| compound | space group | system | method | remark | ω_max(Γ) [cm⁻¹] | experiment |
|---|---|---|---|---|---|---|
| Sr2ZrTiO6 | P4/mmm | - | DFT (PBE) | without LO-TO splitting | 787 | - |
| ordered Sn₀.₁₂₅Ge₀.₈₇₅ | P4̄3m | - | SevenNet-l3i5 (machine-learned potential) | without LO-TO splitting | 227 | Sn0.125Ge0.875 (alloy, diamond cubic, biaxially strained, Fd-3m): highest zone-centre phonon 295 cm⁻¹ (film, 125 K, Raman spectroscopy) |
| SnGeSi₄ | P3m1 | +0.75% uniaxial strain along [1-100] | DFT (LDA) | without LO-TO splitting | 477 | - |
| GaAlN2 | P4/mmm | on the lattice of ScAlN2 | PET-OMat-S (machine-learned potential) | without LO-TO splitting | 533 | - |
| magnesium monoxide (MgO) | Fm3̄m | - | DFT (PBEsol) | without LO-TO splitting | 393 | highest zone-centre phonon 401 cm⁻¹ (rocksalt, powder, IR absorption) |
| Li₂ZnOSe | P4/mmm | -1.2% uniaxial strain along [100] | DFT (PBE) | without LO-TO splitting | 524 | - |
| AsPS₄ | I4̄ | - | DFT (PBE) | without LO-TO splitting | 492 | - |
| YHg | Pm3̄m | - | DFT (PBEsol) | without LO-TO splitting | 101 | - |
| Mg2SnGeO6 | R3 | - | rigid-ion Morse (force field) | without LO-TO splitting | 847 | - |
| α-quartz silicon(IV) oxide | - | +2% biaxial strain in the (0001) plane, other dimensions held | non-SCC DFTB (tight binding) | without LO-TO splitting | 1188 | unstrained SiO2 (P3221): highest zone-centre phonon 1157 cm⁻¹ (1.5 K, infrared reflectivity fit) |
| Cd₂SbVAs₄ | Pmm2 | - | DFT (PBEsol) | without LO-TO splitting | 347 | - |
| FeCoPt | Imm2 | - | EAM (force field) | without LO-TO splitting | 255 | - |
| SnBiSbS₄ | I4̄m2 | - | PET-OMAD-S (machine-learned potential) | without LO-TO splitting | 220 | - |
| wurtzite aluminium nitride | P6₃mc | +1% uniaxial strain along [11-20] | MEAM (force field) | without LO-TO splitting | 803 | AlN (F-43m): highest zone-centre phonon 646 cm⁻¹ (film, infrared spectroscopic ellipsometry) |
| GaBP₂ | R3m | +1.6% biaxial strain in the (0001) plane | PBEsol+D3(BJ) | without LO-TO splitting | 732 | - |
| Sc2AlN3 | R3 | - | PET-OMat-S+D3(BJ) (machine-learned potential) | without LO-TO splitting | 710 | - |